First-principles data

crystal & symmetry & system & theory & remark & cell volume per atom [Å³ per atom] & measured \\
\hline
ZnK2GeCl6 & R3 & (10-10) in-plane biaxial strain of +1.5% & B3LYP & - & 36.2 & - \\
PdNi2Ti3Ge3 & Amm2 & - & HSEsol & - & 13.9 & - \\
In2Ag3Au & Pm & - & HSE06 hybrid DFT & - & 19.3 & - \\
NbW4Mo & C2/m & +1.5% uniaxial strain along [010] & DFT (PBEsol) & - & 16.0 & - \\
MgAs2 & I4122 & at 3 GPa & revTPSS & - & 22.5 & - \\
Al2CuCo & Imm2 & - & HSE06 hybrid DFT & - & 12.2 & - \\
barium titanium sulfide & R-3c & - & vdW-DF-C09 & - & 21.8 & BaTiS3 (P63/mmc): volume 22.92 Å³/atom (diffraction) \\
ordered cubic perovskite lead indium niobate & - & - & PET-OMat-S (machine-learned potential) & - & 14.3 & - \\
MnPd5P & P4/mmm & - & DFT (PBEsol) & - & 14.5 & - \\
chalcopyrite magnesium silicon arsenide & - & (110) in-plane biaxial strain of -2% & DFT (PBEsol) & - & 22.9 & - \\
SnAg2BeSe4 & I-42m & - & r2SCAN meta-GGA & - & 24.5 & - \\
AlAuSr2 & R3m & - & PET-OMat-S (machine-learned potential) & - & 35.8 & - \\
Nb2Ta2CN & P3m1 & - & HSE06 hybrid DFT & - & 13.6 & - \\
La3NbO7 & Cmcm & - & r2SCAN meta-GGA & - & 15.0 & volume 15.01 Å³/atom (diffraction) \\
InGa2NPAs & P1 & - & r2SCAN meta-GGA & - & 19.1 & - \\
Y3AsTe2 & P-3m1 & - & r2SCAN+SOC & - & 27.7 & - \\
CdHf5 & P4/mmm & under uniaxial strain of +1% in the [100] direction & HSE06 hybrid DFT & - & 22.6 & - \\
ZrSrGe2O7 & C2 & - & rigid-ion Morse (force field) & - & 14.2 & - \\
InB4P2Sb3 & R3m & under 4 GPa pressure & PET-OMat-S (machine-learned potential) & - & 17.6 & - \\
vanadium & Fddd & - & SevenNet-0 (machine-learned potential) & doubtful: it relaxed to a cell whose proportions differ from the given one's by over 8% & 13.4 & V (Im-3m): volume 13.85 Å³/atom (diffraction) \\
BiHf2Sc2Sb & I4mm & - & r2SCAN meta-GGA & - & 23.3 & - \\
AlIn2Sc & I-4m2 & - & SevenNet-0 (machine-learned potential) & - & 21.6 & - \\
Sc3C2 & P-3m1 & under 10 GPa pressure & HSE06 hybrid DFT & - & 13.7 & - \\
KLiGeF6 & P312 & - & r2SCAN meta-GGA & - & 14.3 & - \\